Volume: theory against experiment

MgSiO3 (Pnma): calculated: PET-OMat-S (machine-learned potential) 8.394 Å³/atom; DFT (PBE) 8.39 Å³/atom; CHGNet 0.3.0 (machine-learned potential) 8.381 Å³/atom; rigid-ion Morse (force field) 8.684 Å³/atom; DFT (r2SCAN) 8.56 Å³/atom | experiment: 8.14 Å³/atom (298 K, diffraction)
C8H10Cl3PTi (P-1): calculated: r2SCAN+rVV10 11.66 Å³/atom | experiment: 12.17 Å³/atom (218 K, diffraction)
C4H11NO4 (Pca21): calculated: r2SCAN+rVV10 7.82 Å³/atom | experiment: 8.47 Å³/atom (298 K, diffraction)
C13H4F5N (P-1): calculated: r2SCAN+rVV10 10.4 Å³/atom | experiment: 11.20 Å³/atom (296 K, diffraction)
K3WOS3Cl (Pca21): calculated: r2SCAN+rVV10 26.2 Å³/atom | experiment: 27.15 Å³/atom (diffraction)
CsCoCl3 (P63/mmc): calculated: r2SCAN+U+rVV10 26.38 Å³/atom; DFT (r2SCAN) 27.21 Å³/atom; MACE-MPA-0 (machine-learned potential) 28.39 Å³/atom; DFT (PBE) 28.11 Å³/atom; DFT (PBEsol) 25.41 Å³/atom | experiment: 27.09 Å³/atom (diffraction)
C4H10N2S (P21/c): calculated: r2SCAN+rVV10 8.81 Å³/atom | experiment: 9.21 Å³/atom (100 K, diffraction)
C5H5N5O2 (P-1): calculated: r2SCAN+rVV10 9.69 Å³/atom | experiment: 10.46 Å³/atom (295 K, diffraction)
CsCl-type FeRh: calculated: DFT (PBEsol) 13.03 Å³/atom; vdW-DF-cx 13.22 Å³/atom; DFT (r2SCAN) 13.4 Å³/atom; DFT (PBE) 13.58 Å³/atom; optB88-vdW 13.5 Å³/atom | experiment: 13.41 Å³/atom (diffraction)
CdP2 (P41212): calculated: r2SCAN+rVV10 23.07 Å³/atom | experiment: 23.04 Å³/atom (diffraction)
RbCuNb3Cl9 (P-1): calculated: DFT (r2SCAN) 23.28 Å³/atom | experiment: 22.86 Å³/atom (diffraction)
TlBS2 (R-3m): calculated: r2SCAN+rVV10 20.47 Å³/atom; DFT (r2SCAN) 21.39 Å³/atom | experiment: 20.49 Å³/atom (diffraction)
NaMoF6 (Fm-3m): calculated: MACE-MPA-0 (machine-learned potential) 20.07 Å³/atom; DFT (PBEsol) 18.16 Å³/atom; CHGNet 0.3.0 (machine-learned potential) 18.44 Å³/atom; DFT (r2SCAN) 17.9 Å³/atom; PET-OMat-S (machine-learned potential) 18.98 Å³/atom | experiment: 17.19 Å³/atom (diffraction)
BaTe4O9 (C2/c): calculated: DFT (PBEsol) 16.7 Å³/atom; DFT-LDA 15.76 Å³/atom; PBE0 17.44 Å³/atom; PBE+D3 16.89 Å³/atom; BLYP 19.47 Å³/atom | experiment: 16.88 Å³/atom (293 K, diffraction)
C12H8B2I2 (C2/m): calculated: r2SCAN+rVV10 12.4 Å³/atom | experiment: 13.15 Å³/atom (293 K, diffraction)
AgCd2GaS4 (Pmn21): calculated: hybrid DFT (HSE06) 23.67 Å³/atom; DFT-LDA 22.03 Å³/atom; DFT (PBE) 24.09 Å³/atom; DFT (PBEsol) 22.84 Å³/atom; DFT (r2SCAN) 23.47 Å³/atom | experiment: 23.30 Å³/atom (293 K, diffraction)